{"formula": "bcc elemental bismuth", "xc": "DFT (r2SCAN)", "density of states N(E) averaged over approximately E_F ± 0.2 eV [states/eV per atom]": 0.637, "average v_F [10⁵ m/s]": 13.88}
{"formula": "Ni4AgCuSn2", "sg": "P4/mmm", "xc": "SevenNet-l3i5 (machine-learned potential)", "remark": "doubtful: it relaxed to a cell whose proportions differ from the given one's by over 8%; without LO-TO splitting", "maximum zone-center phonon frequency (no LO-TO splitting) [cm-1]": 228}
{"formula": "Ni2CoFe3", "sg": "P3m1", "xc": "EAM (force field)", "remark": "without LO-TO splitting", "maximum zone-center phonon frequency (no LO-TO splitting) [cm-1]": 290}
{"formula": "CoAg2GeO4", "sg": "P-3m1", "xc": "PBE+D3(BJ)", "compression modulus [GPa]": 71}
{"formula": "barium indium niobate", "sg": "P4/mmm", "xc": "DFT (PBE)", "ΔE_f [eV per atom]": -2.5}
{"formula": "Zr2SrPbO6", "sg": "P4/mmm", "xc": "HSE06@PBE", "calculated VBM–CBM gap [eV]": 4.5}
{"formula": "W4VSi10", "sg": "I4/mmm", "xc": "DFT (PBE)", "density of states N(E) averaged over approximately E_F ± 0.4 eV [states/eV per atom]": 0.213}
{"formula": "Cs2KInI6", "sg": "Fm-3m", "case": "+2.4% biaxial strain in the (001) plane, other dimensions held", "xc": "DFT (r2SCAN)", "remark": "doubtful", "harmonic average of the effective mass of holes over crystal directions [m_e]": 1.323}
{"formula": "TaCo3Li2O8", "sg": "R-3m", "xc": "DFT (PBEsol)", "C44 [GPa]": 53.06, "harmonic average of the effective mass of holes over crystal directions [m_e]": 2.661}
{"formula": "HfWO5", "sg": "I4mm", "xc": "HSE03", "calculated VBM–CBM gap [eV]": 2.7}
{"formula": "CoZnTlF6", "sg": "P-31c", "xc": "DFT (r2SCAN)", "largest single-site spin moment (m_max) [Bohr magnetons]": 2.830}
{"formula": "ordered Zr0.5Ti0.5SSe", "sg": "P3m1", "case": "biaxial ε_∥ = -4.5%, (0001) plane", "xc": "r2SCAN+rVV10", "E(ε) − E(0) [meV atom⁻¹]": 46.27, "mean in-plane stress σ_∥ (positive = tensile) [GPa]": -7.376}
{"formula": "YZrCl2", "case": "sheet, +2.4% biaxial strain in its plane", "xc": "PET-MAD-S 1.6 (machine-learned potential)", "remark": "without LO-TO splitting", "maximum zone-center phonon frequency (no LO-TO splitting) [cm-1]": 290}
{"formula": "orthorhombic palladium diselenide", "xc": "rVV10", "calculated VBM–CBM gap [eV]": 0.0, "expt.": "band gap = 0.5 eV (layered pentagonal, optical transmission and reflection)"}
{"formula": "TaScBa2O6", "sg": "Pmm2", "xc": "DFT (PBE)", "average electron effective mass [m_e]": 0.49}
{"formula": "SnGeO3", "sg": "Amm2", "xc": "B3LYP", "calculated min. direct gap [eV]": 4.764}
{"formula": "GST-124", "case": "ultrathin sheet", "xc": "PBE0@PBE", "remark": "doubtful", "ionization potential (IP) [eV]": 5.7}
{"formula": "In2Ni8As", "sg": "P4/mmm", "xc": "DFT (PBE)", "atomic volume [Å³ per atom]": 13}
{"formula": "Sr2ScTaO6", "sg": "C2/c", "xc": "DFT (PBE)", "remark": "doubtful: it includes the strain energy of another functional's geometry", "ΔE_f [eV per atom]": -3.2}
{"formula": "ditantalum pentoxide", "sg": "Pmmn", "xc": "DFT (PBE)", "ΔE_f [eV per atom]": -2.8, "expt.": "Ta2O5 (β): formation enthalpy = -489 kcal/mol (powder, 298.15 K, combustion bomb calorimetry)"}
{"formula": "Zn2MgS3", "sg": "Imm2", "xc": "MACE-MPA-0 (machine-learned potential)", "ΔE_f [eV per atom]": -1.0}
{"formula": "trigonal tellurium", "xc": "DFT (PBEsol)", "lowest q = 0 optical phonon frequency ν_opt (minus sign if imaginary) [cm-1]": 81.41}
{"formula": "ordered InP0.5As0.5", "sg": "P-4m2", "case": "biaxial ε_∥ = -1%, (100) plane", "xc": "GFN1-xTB (tight binding)", "atomic volume [Å³ per atom]": 27}
{"formula": "TlHgTe", "sg": "Pnma", "xc": "hybrid DFT (HSE06)", "calculated VBM–CBM gap [eV]": 0.0}
{"formula": "ordered Hg0.2Zn0.8S0.6Se0.4", "sg": "Cm", "case": "(0001) biaxial strain, ε_∥ = +2%, ε_⊥ = 0", "xc": "DFT (PBEsol)", "E(ε) − E(0) [meV atom⁻¹]": 7.361, "mean in-plane stress σ_∥ (positive = tensile) [GPa]": 2.790}
{"formula": "ordered Ba0.5Sr0.5TiO3", "sg": "Amm2", "case": "uniaxial strain ε = +1.5% along [010]", "xc": "DFT (PBE)", "E(ε) − E(0) [meV atom⁻¹]": 1.573, "axial stress under uniaxial loading (tensile positive) [GPa]": 2.654}
{"formula": "GaBiN2", "sg": "R-3m", "xc": "DFT (PBE)", "ΔE_f [eV per atom]": 0.6}
{"formula": "cubic Ag2O", "sg": "Pn-3m", "case": "+1.6% biaxial strain in the (110) plane", "xc": "MACE-MPA-0+D3(BJ) (machine-learned potential)", "remark": "without LO-TO splitting", "maximum zone-center phonon frequency (no LO-TO splitting) [cm-1]": 525, "expt.": "unstrained Ag2O (Pn-3m): highest zone-centre phonon = 540 cm⁻¹ (powder, 300 K, far-infrared absorption)"}
{"formula": "ZnMg2O3", "sg": "P-3m1", "case": "uniaxial strain ε = -2% along [0001]", "xc": "GLLB-SC", "calculated VBM–CBM gap [eV]": 5.8}
{"formula": "RuCo2NiSi8", "sg": "P4/mmm", "xc": "MACE-MPA-0 (machine-learned potential)", "ΔE_f [eV per atom]": -0.4}
{"formula": "Pt6Co5Fe", "sg": "Cmmm", "case": "(001) biaxial strain, ε_∥ = +3%, ε_⊥ = 0", "xc": "EAM (force field)", "E(ε) − E(0) [meV atom⁻¹]": 35.44, "mean in-plane stress σ_∥ (positive = tensile) [GPa]": 14.03}
{"formula": "WMoSTe3", "sg": "P3m1", "case": "-1% uniaxial strain along [1-100]", "xc": "rVV10", "remark": "without LO-TO splitting", "maximum zone-center phonon frequency (no LO-TO splitting) [cm-1]": 362}